Formula  Space group  Case  Method  Result  experimental value
CsAgBr₂  Cmcm  -  r2SCAN+rVV10  V/N 33.0 Å^3/atom  volume 33.86 Å³/atom (diffraction)
Ca₂Mo₃O₈(001) slab  P1̄  -  r2SCAN+U  H₂O adsorption energy at a metal or metalloid cation site -1.12 eV; NH₃ adsorption energy at a metal or metalloid cation site -1.05 eV; adsorption energy difference (H₂O minus NH₃) at a metal or metalloid cation site -0.07 eV  -
LaPdSe  P63/mmc  (10-14) surface  DFT-PBEsol  E_surf 0.72 J/m²  -
LiMgCd₃InO₆  C2  -  DFT-HSE06  calculated band gap 2.31 eV  -
LiNbWO₆  P4̄2₁m  -  DFT-r2SCAN  volumetric mass density 6.20 g/cm3; energy above the convex hull of competing phases 4 meV/atom; crystal binding energy relative to isolated atoms 6.25 eV atom⁻¹  -
LiCa₂ICl₄(001) slab  P1̄  -  r2SCAN+rVV10  ionization potential (IP) 7.47 eV  -
LiNiCuSi(110) slab  F4̄3m  ISPIN = 1  DFT-r2SCAN  workfunction 4.01 eV  -
In₂Se₃  Cm  -  r2SCAN+rVV10  V/N 26.1 Å^3/atom  In2Se3 (R-3m): volume 27.85 Å³/atom (diffraction)
Zr₂GePS₂(001) slab  P4̄m2  -  the study of adsorption in HSE06 (starting from r2SCAN's structures)  energy of hydrogen adsorption with the Heyd–Scuseria–Ernzerhof (HSE06) functional 0.81 eV; HSE06 adsorption energy of CO -0.26 eV; HSE06 adsorption energy difference E_ads(H) − E_ads(CO) 1.07 eV  -
BaSc₄Ru₃Sb  P4/nmm  -  DFT-r2SCAN  V/N 21.9 Å^3/atom  -
V₂O₅  C2  -  r2SCAN+rVV10  volumetric mass density 3.76 g/cm3; energy above the convex hull of competing phases 50 meV/atom; crystal binding energy relative to isolated atoms 5.90 eV atom⁻¹  V2O5 (Pmmn): density 3.357 g/cm³; V2O5 (orthorhombic, Pmmn): cohesive energy 5.629 eV per atom (atomization energy at 0 K)
GaAlGeO₅  P2₁/c  -  DFT-r2SCAN  bulk modulus K 239 GPa  -